RbNa<sub>2</sub>SbS<sub>4</sub> (space group #121)
functional: GGA-PBE
volumetric mass density: 2.67 g/cm³
decomposition energy (negative if stable): -23 meV/atom
E<sub>coh</sub> per atom: 3.08 eV/atom

monoclinic CaMnTc2O6 (space group Pc, #7)
functional: HSE06 hybrid DFT
maximum local moment m<sub>max</sub>: 4.19 μB
magnetisation μ<sub>0M</sub>: 0.00 T
energetic preference for ferromagnetism over the lowest-lying alternative ordering: -155 meV per magnetic atom

Na6Si2O7 (space group C2)
functional: r2SCAN meta-GGA
V/N: 12.7 Å3/atom

Zr<sub>3</sub>MoO<sub>8</sub> (space group #121)
functional: r2SCAN meta-GGA
volumetric mass density: 6.23 g/cm³
decomposition energy (negative if stable): 82 meV/atom
E<sub>coh</sub> per atom: 7.04 eV/atom

OsBe<sub>3</sub>B<sub>2</sub> (space group #160)
functional: r2SCAN meta-GGA
calculated band gap: 0.00 eV

NiTi<sub>3</sub>S<sub>6</sub> (space group #148)
functional: r2SCAN meta-GGA
volumetric mass density: 3.82 g/cm³
decomposition energy (negative if stable): -2 meV/atom
E<sub>coh</sub> per atom: 5.04 eV/atom
density of states at the Fermi energy: 0.43 per eV per atom

AgPtF<sub>6</sub> (space group #2)
functional: r2SCAN meta-GGA
E<sub>form</sub>: -1.48 eV/atom

gadolinium oxytelluride (space group #164)
functional: r2SCAN meta-GGA
V/N: 19.8 Å3/atom
expt.: Gd2O2Te (I4/mmm): volume 19.67 Å³/atom (diffraction)

CsTiF<sub>4</sub> (space group #53)
functional: r²SCAN+U
maximum local moment m<sub>max</sub>: 0.70 μB
magnetisation μ<sub>0M</sub>: 0.00 T
energetic preference for ferromagnetism over the lowest-lying alternative ordering: -19 meV per magnetic atom

α-copper(II) pyroarsenate
functional: r2SCAN meta-GGA
E<sub>form</sub>: -1.11 eV/atom

ScV<sub>3</sub>O<sub>5</sub> (space group #8)
functional: r²SCAN+U
calculated minimum direct energy gap: 0.59 eV

thallium(I) orthovanadate (space group #121)
functional: r2SCAN meta-GGA
V/N: 20.9 Å3/atom